DFT results

Crystal, Symmetry, Case, Theory, Remark, Result, experiment
orthorhombic Mn3Ni2AgP3, "Amm2, no. 38", +1.6% biaxial strain in the (001) plane, DFT-r2SCAN, -, calculated electronic band gap 0.0 eV, -
trigonal GaAl2P3, "P3m1, no. 156", -, PBEsol+D3, -, V/N 20 A^3/atom, -
Cd2MnO4, Fmmm, -, CHGNet 0.3.0 (machine-learned potential), -, V/N 12 A^3/atom, -
In4As3P, P-43m, -, MACE-MPA-0+D3(BJ) (machine-learned potential), -, incompressibility 62 GPa, -
tetragonal Ta2MnFe, "P4/mmm, no. 123", -, WC, -, calculated electronic band gap 0.0 eV, -
tetragonal tungsten trisulfide, "P4/ncc, no. 130", -, revTPSS, -, formation energy -0.2 eV atom⁻¹, -
cubic LiCdPtSn, "F-43m, no. 216", -, DFT-r2SCAN, -, mean density of states in a window of roughly ±0.2 eV centred on EF 0.262 states/eV per atom; mean carrier speed at the Fermi energy 10.09 10⁵ m/s; G_VRH 29.13 GPa; Young's modulus E in the Hill approximation 79.40 GPa; c11 110.6 GPa; c12 89.41 GPa, -
rhombohedral Ni3SO6, "R3, no. 146", -, DFT-PBE, not the ground state, magnetic moment 0.6 μB per atom, -
tetragonal KLaHfSnO6, "P4mm, no. 99", +1.2% biaxial strain in the (001) plane, DFT-PBEsol, -, "strain energy 3.632 meV atom⁻¹; average in-plane normal stress (+ tensile, − compressive) 3.786 GPa", -
Co2Ag, P-3m1, -, EAM (force field), -, c44 46.04 GPa; Poisson's ratio νH in the Hill approximation 0.349; aggregate compressional wave velocity VP 4.877 km/s; polycrystalline transverse sound velocity 2.348 km/s; Debye temperature derived from elastic moduli 331.2 K, -
rhombohedral Al2CTe, "R3m, no. 160", +4.5% shear strain between [1-100] and [0001], rev-vdW-DF2, without LO-TO splitting, highest-frequency Γ mode without LO–TO splitting 676 cm⁻¹, -
rhombohedral bismuth chromite, "R32, no. 155", -1% uniaxial strain along [0001], PBE0, -, calculated electronic band gap 2.9 eV, "unstrained BiCrO3 (monoclinic distorted perovskite, C2/c): band gap 1.4 eV (powder, soft X-ray emission and absorption)"
Si3CGe2, P3m1, -, PET-OMat-S (machine-learned potential), -, incompressibility 89 GPa, -
In2GaAlSb4, Pmm2, -, PET-OMAD-S (machine-learned potential), -, formation energy -0.1 eV atom⁻¹, -
hexagonal-diamond germanium, -, -, PET-OMat-S (machine-learned potential), -, G_VRH 40.58 GPa; Young's modulus E in the Hill approximation 96.60 GPa; c11 110.1 GPa; c12 30.63 GPa; c13 13.57 GPa; c33 132.0 GPa, "Ge (Fd-3m): shear modulus 54.5 GPa (isotropic aggregate from single-crystal data), Young's modulus 130 GPa"
trigonal titanium dioxide, "P3221, no. 154", +1.2% biaxial strain in the (11-20) plane, GFN1-xTB (tight binding), -, electron band mass 2.09 m_e, "unstrained TiO2 (anatase, I41/amd): electron mass 1 m_e (approximate)"
monoclinic ordered In0.5Al0.5N, "Cm, no. 8", "+2.4% biaxial strain in the (100) plane, other dimensions held", PET-OMAD-S (machine-learned potential), -, "strain energy 17.03 meV atom⁻¹; average in-plane normal stress (+ tensile, − compressive) 8.422 GPa", -
L12 MnNi3, -, -2.25% biaxial strain in the (001) plane, DFT (LDA), -, mean density of states in a window of roughly ±0.2 eV centred on EF 1.059 states/eV per atom; mean carrier speed at the Fermi energy 2.542 10⁵ m/s; spin polarization ratio near the Fermi energy -2.12 %; largest atomic spin magnetic moment 3.366 μ_B, "unstrained MnNi3 (Pm-3m): ordered moment 3.15 μB (for Mn, atomically ordered alloy, approximate value)"
trigonal ordered HgS0.625Se0.375, "P3m1, no. 156", -, Stillinger-Weber (force field), without LO-TO splitting, highest-frequency Γ mode without LO–TO splitting 343 cm⁻¹, -
hexagonal ordered Ta0.4Nb0.6N, "P-6m2, no. 187", -, DFT-PBEsol, -, V/N 11 A^3/atom, -
rhombohedral AgNiAsCl, "R3m, no. 160", at 5 GPa, DFT-r2SCAN, -, mean density of states in a window of roughly ±0.2 eV centred on EF 0.580 states/eV per atom; mean carrier speed at the Fermi energy 3.124 10⁵ m/s, -
tetragonal ordered Cd0.25Hg0.75Br2, "P-42m, no. 111", "+2% biaxial strain in the (001) plane, other dimensions held", PBE0@PBE, -, calculated Eg (direct) 3.365 eV, -
CsCl-type RbBr, Pm-3m, -, PET-MAD-S 1.6 (machine-learned potential), -, V/N 35 A^3/atom, RbBr (Fm-3m): volume 40.65 Å³/atom (diffraction)
tetragonal Ca2RuSnO6, "P4/mmm, no. 123", on the lattice of Pb2RuSnO6, DFT-PBEsol, -, mean density of states in a window of roughly ±0.2 eV centred on EF 0.330 states/eV per atom, -